DFT results

AlB2GaP4 (Cm) by HSE06 -> calculated smallest direct gap 1.714 eV
Sr3Lu4O9 (R32) by HSE06 -> calculated smallest direct gap 4.751 eV
ordered Ge0.7Si0.3 (R3m), (11-20) plane strained biaxially by +1.6% by optB86b-vdW -> calculated smallest direct gap 0.340 eV
C2INO (P-1) by DD-RSH-CAM -> calculated smallest direct gap 5.674 eV
Al3BP3As (Pmm2) by HSE12 -> calculated smallest direct gap 1.744 eV
LaO6SbZr (P312) by DD-r2SCANH -> calculated smallest direct gap 6.224 eV
Br2I2In2Sn (C2/m) by WC -> calculated smallest direct gap 1.161 eV
GaO6SbTe (P312) by MN15-L -> calculated smallest direct gap 2.026 eV
B2PSb (R3m), (11-20) plane strained biaxially by +1.5% by PBEsol -> calculated smallest direct gap 1.352 eV
CsNa2O4Sb (I-42m) by HSE06 -> calculated smallest direct gap 4.265 eV
La4N2Se3 (C2/c) by HSE06 -> calculated smallest direct gap 2.437 eV
Li3NbO4 (I4/mmm), at 9 GPa by GLLB-SC -> calculated smallest direct gap 3.286 eV
chalcopyrite BCuS2, -1% [110] uniaxial strain by HISS -> calculated smallest direct gap 3.277 eV; vs experiment: BCuS2 (I-42d): optical gap = 3.61 eV (at an unstated temperature, by diffuse reflectance, on a powder)
Ga3NP2 (I-4m2), -3% strain along the [001] axis, no transverse cell relaxation by LDA (VWN) -> calculated smallest direct gap 0.371 eV
β-Al2TiO5 (Cmcm), -1.2% uniaxial strain along [010] by PBEsol -> calculated smallest direct gap 3.285 eV
AlGa2N4Sc (Amm2), +1.5% [100] uniaxial strain by DD-RSH-CAM -> calculated smallest direct gap 4.193 eV
Cs2Sb2STe3 (P1) by DSH -> calculated smallest direct gap 2.650 eV
Al3As2InSb2 (Cm) by B1WC -> calculated smallest direct gap 0.699 eV
BaS2 (I4/mcm), +1.5% biaxial strain in the (001) plane by vdW-DF2 -> calculated smallest direct gap 1.894 eV
β-BeO, +0.5% [001] uniaxial strain by r2SCAN -> calculated smallest direct gap 8.052 eV; vs experiment: unstrained BeO (wurtzite, P63mc): band gap = 10.6 eV
AlIrLi2O4 (P2/m), (100) plane strained biaxially by -1% by HSE06 -> calculated smallest direct gap 3.699 eV
AlBeGaSe4 (I-4), +1.6% biaxial strain parallel to (001), zero out-of-plane strain by TASK -> calculated smallest direct gap 2.991 eV
KNaSb2Zn2 (P-3m1) by PBEsol -> calculated smallest direct gap 0.652 eV
hafnon (HfO4Si), (001) plane strained biaxially by +3% by r2SCAN -> calculated smallest direct gap 5.899 eV